First-principles data

| crystal | symmetry | case | method | remark | result | experiment |
|---|---|---|---|---|---|---|
| orthorhombic W2TeO9 | Cmmm, orthorhombic | -3.6% uniaxial strain along [100] | PBE | - | uniaxial stress, positive in tension -13.28 GPa | - |
| trigonal Ge3SiC2 | P3m1, trigonal | - | r2SCAN | - | volume 16.7 Å³ per atom | - |
| cubic Sn3Si5 | P-43m, cubic | - | PET-OMat-S (machine-learned potential) | - | Vickers hardness (empirical estimate) 5.728 GPa; longitudinal speed of sound in a polycrystal 5.275 km/s; transverse speed of sound in a polycrystal 3.081 km/s; elastic Debye temperature 344.3 K | - |
| hexagonal MnB2 (manganese diboride) | P6/mmm, hexagonal | - | PET-OMat-S (machine-learned potential) | not the ground state | formation energy -0.28 eV per atom | formation enthalpy = -94.2 kJ/mol (298 K) |
| hexagonal VC (vanadium monocarbide) | P-6m2, hexagonal | +2% biaxial strain in the (0001) plane, other dimensions held | r2SCAN | - | calculated band gap 0.00 eV | unstrained VC (NaCl type, Fm-3m): band gap = 0 eV (a metal, no gap) |
| m-hafnia | - | +2% biaxial strain in the (001) plane | PET-OMat-S (machine-learned potential) | - | volume 11.9 Å³ per atom | unstrained HfO2 (P21/c): volume = 11.53 Å³/atom (diffraction) |
| Cu6SeS5 | Cm | - | rSCAN | - | density of states within about 0.4 eV of the Fermi level 0.338 states/eV per atom | - |
| SiGe | P21/m | - | GFN1-xTB (tight binding) | doubtful | mean electron effective mass 0.31 electron masses | - |
| trigonal NaLiTa2O4 | P-3m1, trigonal | - | PBE | - | calculated smallest direct gap 1.646 eV | - |
| InAlSb2 | P3m1 | - | PBE | - | volume 33.5 Å³ per atom | - |
| orthorhombic TaTiSi2 | Cmmm, orthorhombic | +1.6% biaxial strain in the (010) plane, other dimensions held | PBE | - | density of states within about 0.2 eV of the Fermi level 0.528 states/eV per atom | - |
| CoCu | R-3m | - | PBE | - | density of states within about 0.2 eV of the Fermi level 0.932 states/eV per atom; mean Fermi velocity 3.568 10⁵ m/s; spin polarisation near the Fermi level -63.81 %; largest spin moment on one atom 1.626 μB | - |